formula  space group  system  functional  remark  result  experimental value
Al2C  P-3m1  -  HSE06 hybrid DFT  -  density of states within about 0.2 eV of the Fermi energy 0.281 states/eV per atom  -
Mo3CrZrTa  R3m  -  PET-OMat-S (machine-learned potential)  -  heat of formation -0.05 eV atom⁻¹  -
Hf3Si2  P4/mbm  (001) in-plane biaxial strain of -0.5%  DFT (PBEsol)  without LO-TO splitting  maximum zone-center phonon frequency (no LO-TO splitting) 427 1/cm  -
silver aluminum telluride (AgAlTe2)  Pmn2_1  -  PET-OMat-S (machine-learned potential)  -  average volume per atom 31.9 Å³/atom  AgAlTe2 (I-42d): volume = 29.31 Å³/atom (diffraction)